Within DFT (r2SCAN), VTaS5 (space group I4mm) is found to have a near-Fermi-level density of states (DOS, window half-width ≈ 0.2 eV) of 0.561 states/eV per atom.
Al2InScO6 (space group R3) was studied in DFT (r2SCAN), where its calculated lowest direct band-gap energy E_dir equals 4.220 eV.
Within DFT-PBEsol, Ga3Al2N5 (space group R3m) (+0.75% biaxial strain in the (0001) plane) is found to have an average volume per atom of 11.1 Å3/atom.
Within DFT (LDA), Co2CuS4 (space group Fd-3m) is found to have a near-Fermi-level density of states (DOS, window half-width ≈ 0.4 eV) of 0.502 states/eV per atom.
Within PET-OMAD-S+D3(BJ) (machine-learned potential), InGa3TeSe3 (space group P3m1) is found to have a C44 of 11.97 GPa and a Voigt-Reuss-Hill Poisson ratio ν_VRH of 0.274.
Within DFT-PBE, SnNiCoS4 (space group Cm) is found to have a near-Fermi-level density of states (DOS, window half-width ≈ 0.2 eV) of 0.367 states/eV per atom.
Measurements on unstrained AlAgO2 (β, cristobalite type) find a band gap of 2.83 eV. 2H delafossite AlAgO2 ((0001)-plane biaxial strain: +3%) was studied in PBE0@PBE, where its calculated bandgap energy equals 3.62 eV.
Within rev-vdW-DF2, GeReSe4 (space group P3m1) (at 1.5 GPa) is found to have a near-Fermi-level density of states (DOS, window half-width ≈ 0.2 eV) of 0.630 states/eV per atom, a spin polarization P close to the Fermi level of 53.71 % and a highest spin magnetic moment among all atomic sites of 0.660 μ_B.
Na2Cu2SeTe (space group P4mm) was studied in WC, where its average volume per atom equals 20.4 Å3/atom.
Within DFT (LDA), TiBaS3 (space group R3m) is found to have a lowest ω_opt(Γ) (< 0 if imaginary) of 64.31 cm-1.
Sr2ScSbO6 (space group I4/m) was studied in MACE-MPA-0 (machine-learned potential), where its average volume per atom equals 13.4 Å3/atom.
ordered ZnS0.5Se0.5 (space group R3m) (+1.6% [0001] uniaxial strain) was studied in Stillinger-Weber (force field), where its E(ε) − E(0) equals 1.889 meV/atom and its uniaxial stress (+ tensile, − compressive) equals 1.779 GPa.
Within DFT-PBEsol, CdLi3 (space group Fm-3m) (+0.75% [111] uniaxial strain) is found to have an E(ε) − E(0) of 0.050 meV/atom and a uniaxial stress (+ tensile, − compressive) of 0.284 GPa.
Measurements on BN (hexagonal (layered), P63/mmc) find a smallest direct gap of 6.42 eV (film, 300 K, photocurrent excitation spectroscopy). Within HSE06@PBE, w-BN ((10-10)-plane biaxial strain: +0.8%) is found to have a calculated lowest direct band-gap energy E_dir of 9.922 eV.
Within DFT (r2SCAN), TiBiO3 (space group R-3c) is found to have an E_form of -2.21 eV per atom.
Within hybrid DFT (HSE06), WTiO5 (space group Pm) is found to have a calculated bandgap energy of 2.36 eV.
Within DFT (LDA), SnIn (space group P63/mmc) ((11-20)-plane biaxial strain: +1%) (remark: doubtful) is found to have a ⟨v_F⟩ of 10.82 10⁵ m/s.
Cu3Co2 (space group R-3m) ((0001)-plane biaxial strain: +3%) was studied in LAK, where its near-Fermi-level density of states (DOS, window half-width ≈ 0.2 eV) equals 0.498 states/eV per atom, its spin polarization P close to the Fermi level equals -48.00 % and its highest spin magnetic moment among all atomic sites equals 1.995 μ_B.
GaInO3 (space group R32) was studied in DFT (r2SCAN), where its K_0 equals 202 GPa.
Ba2SnTiO6 (space group P4/mmm) (-3% biaxial strain in the (110) plane) was studied in DFT-PBEsol, where its E(ε) − E(0) equals 27.71 meV/atom and its avg. in-plane stress (+ = tension) equals -11.51 GPa.
Experiment gives ZnTe (F-43m) a shear modulus of 23.5 GPa and a Young's modulus of 61 GPa (literature aggregate value). wurtzite ZnTe (space group P63mc) was studied in DFT-PBE, where its isotropic shear modulus μ (Hill approximation) equals 22.36 GPa, its Young's modulus (Voigt–Reuss–Hill average) equals 57.38 GPa, its C11 equals 76.09 GPa, its C12 equals 31.91 GPa and its C13 equals 22.62 GPa.
Measurements on unstrained AlN (P63mc) find an electronic permittivity of 4.6. wurtzite AlN (+2.4% strain along [11-20], no Poisson relaxation) was studied in DFT-PBE, where its average high-frequency dielectric constant equals 4.572.
Within AIREBO (force field), rhombohedral graphite (C) (space group R-3m) (input structure: variant 2 in space group R-3m) (remark: doubtful: it includes the strain energy of another functional's geometry) is found to have an energy difference ΔE with respect to the P63/mmc phase of -0.04 meV/atom.
PtPdFe2 (space group P3m1) was studied in EAM (force field), where its K_0 equals 168 GPa.